Computed values

crystal	symmetry	case	functional	remark	result	observed
trigonal Al₄N₃P	P3m1, #156	-	HSE06	-	stiffness matrix element C33 308.2 GPa; stiffness matrix element C44 74.17 GPa; VRH Poisson's ratio 0.266; Vickers hardness (empirical model) 13.42 GPa; polycrystalline longitudinal elastic wave velocity vl 9.607 km s⁻¹; aggregate shear-wave velocity VS 5.424 km s⁻¹	-
trigonal InGaAl₄Sb₆	P3m1, #156	-	r2SCAN	-	calculated density 4.677 g cm⁻³; avg. NN distance rNN 2.686 Å; cell length a 4.391 Å; cell parameter along the c axis 21.75 Å; d_avg (Sb site to first-shell neighbours) 2.694 Å	-
orthorhombic BaSrSc₄S₄Se₄	C222, #21	4 GPa	PET-OMAD-S (machine-learned potential)	-	wavenumber of the lowest-lying optical phonon at the Brillouin zone centre (negative if imaginary) -57.90 cm^-1	-
trigonal SnSeTe	P3m1, #156	-	rVV10	without LO-TO splitting	maximum zone-center phonon frequency (no LO-TO splitting) 151 cm^-1	-
orthorhombic HfTi₂SiO₈	Cmm2, #35	4.5 GPa	r2SCAN	-	calculated electronic band gap 2.14 eV	-
tetragonal CdAs₂	I4₁22, #98	-4.5% biaxial strain parallel to (110)	DD-r²SCANH	-	calculated direct gap Eg,dir 1.657 eV	-
rhombohedral AuSn₂Sb	R-3m, #166	+1% biaxial strain parallel to (0001)	r2SCAN	-	cell length a 4.239 Å; cell parameter along the c axis 19.97 Å; calculated density 8.915 g cm⁻³; avg. NN distance rNN 2.913 Å; shortest center-to-vertex distance in the Au coordination polyhedron 2.863 Å; distance from Au to its farthest first-shell neighbor 2.863 Å	-
L12 MnNi3	Pm-3m	-	LDA	-	magnetization M 1.07 Bohr magnetons per atom	saturation moment per atom 1.015 μB (ordered, annealed 3 weeks at 470 C, extrapolated to infinite field and 0 K, specific magnetization)
Heusler Co₂MnGa	Fm-3m, #225	under uniaxial strain of +0.8% in the [110] direction	HSE06	-	calculated electronic band gap 0.00 eV	unstrained Co2MnGa (Fm-3m): band gap 0 eV (a metal, no gap)
cubic Mn₆InGaC₂	Fm-3m, #225	under uniaxial strain of +2% in the [001] direction	PET-OMat-S (machine-learned potential)	-	E(ε) − E(0) 2.811 meV per atom; σ (uniaxial, tension positive) 3.661 GPa	-
hexagonal BaCuSb	P-6m2, #187	-	PET-OMAD-S (machine-learned potential)	-	Voigt–Reuss–Hill shear modulus 28.07 GPa; Young's modulus E in the Hill approximation 70.05 GPa; stiffness matrix element C11 98.31 GPa; stiffness matrix element C12 32.18 GPa; stiffness matrix element C13 22.09 GPa; stiffness matrix element C33 73.63 GPa	-
tetragonal BaAlAgGe₂	I-4m2, #119	in the BaMgAgGe₂ lattice	HSE06	-	electronic DOS in a window of about ±0.2 eV centered on the Fermi energy 0.247 states/eV per atom	-
Z-phase TaCrN	-	+1% biaxial strain parallel to (100)	r2SCAN	-	wavenumber of the lowest-lying optical phonon at the Brillouin zone centre (negative if imaginary) 109.5 cm^-1	-
orthorhombic Zr₃Mn₃Co₃SiGe₂	Imm2, #44	-	r²SCAN+rVV10	doubtful: it includes the strain energy of another functional's geometry	formation enthalpy -0.26 eV atom⁻¹	-
orthorhombic Ti₄CoPd	Cmmm, #65	-	HSE06	-	electronic DOS in a window of about ±0.2 eV centered on the Fermi energy 0.478 states/eV per atom; Voigt–Reuss–Hill shear modulus 69.63 GPa; Young's modulus E in the Hill approximation 182.7 GPa; VRH Poisson's ratio 0.312; polycrystalline longitudinal elastic wave velocity vl 6.215 km s⁻¹; aggregate shear-wave velocity VS 3.249 km s⁻¹	-
Pd2Cd3	P-3m1	-	optB88-vdW	-	wavenumber of the lowest-lying optical phonon at the Brillouin zone centre (negative if imaginary) 83.34 cm^-1	-
BaBi2S4	R-3m	-	r²SCAN+rVV10	-	volume per atom 27.8 A^3/atom	-
trigonal Hf₂SnSe₆	P-3m1, #164	-	optB88-vdW	without LO-TO splitting	maximum zone-center phonon frequency (no LO-TO splitting) 251 cm^-1	-
CaNiCuSi	P-6m2	-	SCAN	-	calculated electronic band gap 0.00 eV	-
InAl3AsSb3	Pm	-	r²SCAN+D3(BJ)	-	volume per atom 28.6 A^3/atom	-
monoclinic Pd₅Sn	C2/m, #12	-3% biaxial strain parallel to (010)	PBEsol	without LO-TO splitting	maximum zone-center phonon frequency (no LO-TO splitting) 232 cm^-1	-
tetragonal Al₂CTe	I-42d, #122	-	SCAN	doubtful: it includes the strain energy of another functional's geometry	formation enthalpy -0.26 eV atom⁻¹	-
monoclinic Cs₃RbPd₂Te₄	C2, #5	-	r2SCAN	doubtful	relative permittivity εr (electronic contribution, averaged over directions) 6.512; orientationally averaged refractive index in the long-wavelength limit 2.552	-
tetragonal Li₂InGaSe₄	I-42m, #121	-	r²SCAN+SOC	-	calculated electronic band gap 1.65 eV	-